Crystal & Space group & System & Theory & Remark & Result & experimental value \\
\hline
Ba₄ZnCdAs₄ & Cm & - & r²SCAN & doubtful: this method may have relaxed the cell to another structure than the given one & theoretical Eg (direct) 0.521 eV & - \\
Zr₄GaGeC₂ & P6̄m2 & - & GGA-PBEsol & - & elastic constant C33 250.6 GPa; elastic constant C44 101.0 GPa; Poisson's ratio νH in the Hill approximation 0.231; polycrystalline longitudinal elastic wave velocity vl 6.374 km/s; polycrystalline shear wave velocity 3.768 km/s; Debye temperature from elastic constants 489.6 K & - \\
BeZn₂STe₂ & P6₃mc & ε_biax = +3% in the (112̄0) plane & PET-OMAD-S (machine-learned potential) & - & elastic strain energy 14.97 meV/atom; avg. in-plane stress (+ = tension) 3.347 GPa & - \\
FeBe₃ & P4/mmm & -1.6% [110] uniaxial strain & rev-vdW-DF2 & not the ground state & magnetic moment 0.00 μB/atom & - \\
nitratine (NaNO3) & R-3c & - & r²SCAN & - & ΔEf -1.00 eV atom⁻¹ & formation enthalpy = -467.9 kJ/mol, or -0.9699 eV/atom (298 K) \\
Ti₄VMo₃C₄ & R3m & - & GGA-PBEsol & - & ΔEf -0.47 eV atom⁻¹ & - \\
LaAgAs & P63/mmc & - & DFT-LDA & - & mean density of states in a window of roughly ±0.2 eV centred on EF 0.880 states/eV per atom & - \\
AgIn₂ & Fm3̄m & - & PET-OMAD-S (machine-learned potential) & - & lowest optical-branch frequency at the BZ center (negative for an imaginary mode) 104.5 1/cm & - \\
α-vanadium pentoxide & Pmmn & +1.5% [010] uniaxial strain & HSE & doubtful: it relaxed to a cell whose proportions differ from the given one's by over 8%; without LO-TO splitting & top zone-centre optical mode 1134 1/cm & unstrained V2O5 (Pmmn): highest zone-centre phonon = 992 cm⁻¹ (Raman spectroscopy) \\
TaVSn & Imma & - & MACE-MPA-0 (machine-learned potential) & - & shear modulus (VRH average) 69.10 GPa; Hill Young's modulus EH 183.5 GPa; Poisson's ratio νH in the Hill approximation 0.328; polycrystalline longitudinal elastic wave velocity vl 4.969 km/s; polycrystalline shear wave velocity 2.513 km/s; Debye temperature from elastic constants 321.6 K & - \\
Hf3WAl2 & P-3m1 & - & HSE & doubtful: it includes the strain energy of another functional's geometry & ΔEf -0.33 eV atom⁻¹ & - \\
ReFeB2 & Amm2 & on the lattice of MnFeB2 & HSE & - & mean density of states in a window of roughly ±0.2 eV centred on EF 0.321 states/eV per atom; spin polarisation in the vicinity of the Fermi level -1.11 %; highest spin magnetic moment among all atomic sites 2.637 μB & - \\
Co₂Fe₃ & C2/m & ε_biax = -2.4% in the (001) plane & GGA-PBEsol & without LO-TO splitting & top zone-centre optical mode 334 1/cm & - \\
Cu₂ZnSnS₃Se & P1 & - & HSE & - & ΔEf -0.57 eV atom⁻¹ & - \\
Hg₄CdS₅ & I4̄m2 & - & MN15-L & - & hole effective mass (harmonic mean over directions) 0.120 m_e & - \\
Ti₂GaSn & I4̄m2 & - & optPBE-vdW & without LO-TO splitting & top zone-centre optical mode 280 1/cm & - \\